## SrIrGe<sub>3</sub> (space group I4mm, tetragonal)
HSE results
remark: doubtful: it includes the strain energy of another functional's geometry
energy of formation: -0.58 eV/atom

## FeCoTe4 (space group P2/m)
r²SCAN results
remark: doubtful: it includes the strain energy of another functional's geometry
energy of formation: -0.09 eV/atom

## Co<sub>8</sub>NiAg (space group P3m1, trigonal)
PET-OMat-S (machine-learned potential) results
energy of formation: 0.11 eV/atom

## Ta<sub>3</sub>NbNi<sub>16</sub>Al<sub>4</sub> (space group P-43m, cubic)
r2SCAN+rVV10 results
energy of formation: -0.32 eV/atom

## ordered Hg<sub>0.5</sub>Zn<sub>0.5</sub>S (space group Pmc2<sub>1</sub>, orthorhombic)
HSE results
energy of formation: -0.60 eV/atom

## Rh<sub>4</sub>CoNi<sub>4</sub> (space group I4/mmm, tetragonal)
LDA results
remark: doubtful: it includes the strain energy of another functional's geometry
energy of formation: 0.06 eV/atom

## beta-H<sub>2</sub>CoO<sub>2</sub>, ultrathin sheet, 1 layer
rev-vdW-DF2 results
energy of formation: -0.80 eV/atom

## In7AlPSb7 (space group Pm)
vdW-DF-cx results
remark: doubtful: it includes the strain energy of another functional's geometry
energy of formation: 0.01 eV/atom

## ZrTiTa<sub>2</sub>Ge<sub>2</sub> (space group Cmcm, orthorhombic)
SOGGA11 results
energy of formation: -0.67 eV/atom

## TaNb<sub>2</sub>W<sub>2</sub>Mo (space group Amm2, orthorhombic)
SevenNet-0 (machine-learned potential) results
energy of formation: -0.19 eV/atom

## W<sub>3</sub>Mo<sub>2</sub>S<sub>6</sub>Se<sub>4</sub> (space group Cm, monoclinic), ultrathin sheet, 1 layer
r2SCAN+D3(BJ) results
energy of formation: -0.80 eV/atom

## In<sub>5</sub>NAsP<sub>2</sub>Sb (space group Pm, monoclinic)
optB88-vdW results
remark: doubtful: it includes the strain energy of another functional's geometry
energy of formation: -0.02 eV/atom

## NaScS<sub>2</sub> (space group R-3m, rhombohedral)
TM results
remark: doubtful: it includes the strain energy of another functional's geometry
energy of formation: -1.87 eV/atom

## Cu2ZnAl2 (space group Pmmn)
TM results
remark: doubtful: it includes the strain energy of another functional's geometry
energy of formation: -0.10 eV/atom

## PdPtNiTe<sub>6</sub> (space group P312, trigonal)
r²SCAN results
remark: doubtful: two programs disagree under PBEsol
energy of formation: -0.33 eV/atom

## Ag<sub>3</sub>AuSe<sub>2</sub> (space group I4<sub>1</sub>32, cubic)
LAK results
remark: doubtful: it includes the strain energy of another functional's geometry
energy of formation: -0.17 eV/atom
expt.: formation enthalpy = -77 kJ/mol (at 298 K, by galvanic cell measurements)

## Cd<sub>3</sub>Zn<sub>2</sub>S<sub>2</sub>Te<sub>3</sub> (space group Imm2, orthorhombic)
GGA-PBEsol results
energy of formation: -0.47 eV/atom

## Na<sub>6</sub>TeSeH<sub>2</sub> (space group Fm-3m, cubic)
MACE-MPA-0 (machine-learned potential) results
energy of formation: -0.69 eV/atom

## titanium molybdenum tungsten phosphide Ti4MoWP4 (space group P4/m)
r²SCAN results
energy of formation: -0.98 eV/atom

## Zr4AlN2 (space group Cmcm)
OFR2 results
remark: doubtful: it includes the strain energy of another functional's geometry
energy of formation: -1.31 eV/atom

## Zr<sub>2</sub>TiPd<sub>5</sub> (space group I4/mmm, tetragonal)
PET-OMat-S (machine-learned potential) results
energy of formation: -0.71 eV/atom

## Rb2LiHgF6 (space group Fm-3m)
GGA-PBEsol results
energy of formation: -2.18 eV/atom

## Mo<sub>3</sub>WSe<sub>4</sub>S<sub>4</sub> (space group Cm, monoclinic)
r2SCAN+D3(BJ)-ATM results
remark: doubtful: it includes the strain energy of another functional's geometry
energy of formation: -0.88 eV/atom

## Ti3MoC4 (space group R-3m)
MACE-MPA-0 (machine-learned potential) results
energy of formation: -0.67 eV/atom